r²SCAN predicts that BeCd4Se3Te2 [Imm2] has a volume of 28.8 Å³/atom.
Tersoff (force field) gives Ge5Si2 [R3m] (at 1.5 GPa) a volume of 21.5 Å³/atom.
MACE-MPA-0 (machine-learned potential) predicts that Mg3Mn3Se2Te4 [P3m1] has a volume of 31.2 Å³/atom.
SevenNet-0 (machine-learned potential) gives tetragonal YbNi2As2 [No. 139] a volume of 16.4 Å³/atom.
When unstrained Ca3GeO (Pm-3m) is measured, the volume is 21.14 Å³/atom (diffraction). PET-OMat-S+D3(BJ) (machine-learned potential) predicts that orthorhombic Ca3GeO [No. 74] (-1% uniaxial strain along [100]) has a volume of 20.3 Å³/atom.
HSE06 gives Ca3LaRh4Sn8 [Cm] a volume of 22.3 Å³/atom.
r²SCAN gives monoclinic Sn2InTe4 [No. 10] a volume of 33.0 Å³/atom.
PBEsol predicts that monoclinic EuTaSe4 [No. 15] has a volume of 24.7 Å³/atom.